Ba2UP2O10 (space group C2/m), +2.25% (100) biaxial strain | r²SCAN+D3(BJ)-ATM | volume: 15.9 Å³/atom [experiment: unstrained Ba2UP2O10 (C2/m): volume 15.35 Å³/atom (293 K, diffraction)]
ZnS2C2Se6F6 (space group R-3), at 2 GPa | rev-vdW-DF2 | volume: 18.1 Å³/atom
MnSn2 (space group I4/mcm), -1.2% (110) biaxial strain | r2SCAN meta-GGA | volume: 21.1 Å³/atom [experiment: unstrained MnSn2 (I4/mcm): volume 20.13 Å³/atom (diffraction)]
Sc2C (space group P-3m1) | r2SCAN meta-GGA | volume: 18.0 Å³/atom
HfMo6P4 (space group P-6m2), 1.5 GPa | GGA-PBEsol | volume: 14.4 Å³/atom
CuGaOTe (space group P4/nmm) | GGA-PBEsol | volume: 16.3 Å³/atom
CuAuAl2Se4 (space group I-4), at 1 GPa | HSE06 hybrid DFT | volume: 22.7 Å³/atom
Al3GaBP5 (space group Cm), uniaxial [001] strain of -1% | GFN1-xTB (tight binding) | volume: 19.5 Å³/atom
K2TeI2Br2 (space group Amm2) | HSE06 hybrid DFT | volume: 42.4 Å³/atom
Ti5VAlC3 (space group R3m), uniaxial [0001] strain of +1% | PET-OMat-S (machine-learned potential) | volume: 13.1 Å³/atom
Sr2BiSbO6 (space group R-3) | MACE-MPA-0 (machine-learned potential) | volume: 15.3 Å³/atom
YCoGa5 (space group P4/mmm), +2.25% biaxial strain in the (001) plane | r2SCAN meta-GGA | volume: 17.4 Å³/atom
SrZnO2 (space group R-3m), +2% biaxial strain in the (10-10) plane | vdW-DF2 | volume: 20.6 Å³/atom [experiment: unstrained SrZnO2 (Pnma): volume 13.90 Å³/atom (diffraction)]
CO2 (space group P4_2/mnm) | DFT-LDA | volume: 12.0 Å³/atom [experiment: CO2 (Pa-3): volume 14.82 Å³/atom (150 K, diffraction)]
Mg3ZnIn2P2N8 (space group P1) | GGA-PBEsol | volume: 11.8 Å³/atom
Y4GaAlN6 (space group C2/m) | GGA-PBEsol | volume: 12.7 Å³/atom